Compound	Symmetry	System	Functional	Remark	Computed band gap [eV]	lab value
rhombohedral LaAlO3	R-3c	-	r2SCAN meta-GGA	-	4.4	band gap = 5.6 eV (perovskite)
InScO3	P3m1	-	PBE0	-	4.4	-
wurtzite copper(I) chloride	-	-	DFT-LDA	-	0.4	CuCl (F-43m): band gap = 3.4 eV (0 K)
TaVC2	R-3m	-	DFT-LDA	-	0.0	-
MgSn2O5	Cmcm	+1% uniaxial strain along [010]	GGA-PBE	-	1.9	-
ordered Sc0.5In0.5N	P3m1	-	GW (G0W0 from PBE)	-	2.0	-
K2CaC2O6	R-3m	(10-10) biaxial strain, ε = -1%	PBE0@PBE	-	7.3	-
In2GaSe2S	-	atomically thin sheet, uniaxial Δa/a_0 = -1.5%, with a the shortest lattice vector	HSE06@PBE	-	2.4	-
InCu3O2	R-3m	P = 7.5 GPa	HSE03	-	0.0	-
ordered Ge0.125Si0.875	P-43m	(001) biaxial strain, ε = -2.25%	SCAN	-	0.4	-
ordered Sc0.75Al0.25N	Pm	(010) biaxial strain, ε = -2%	HSE06 hybrid DFT	-	2.0	-
rubidium magnesium fluoride (RbMgF3)	Pm-3m	lattice parameters set to KMgF3 values	HSE06 hybrid DFT	-	10.1	-
Si5C3Ge2	I-4m2	(001) biaxial strain, ε = +1.6%	PBE+SOC	-	0.0	-
MgZn2O3	P3m1	biaxially strained by -3% in the (0001) plane, cell otherwise fixed	HSE06@PBE	-	3.2	MgZn2O3 (alloy, P63mc): band gap = 3.99 eV (film, optical transmission)
AgBiTa2O7	P4/mmm	-	HSE06@PBE	-	3.0	-
Hg2Zn4Se3Te3	P3m1	sheared by +6.75% between the [11-20] and [0001] axes	r2SCAN meta-GGA	doubtful: so small a gap may close between the k-points	0.0	-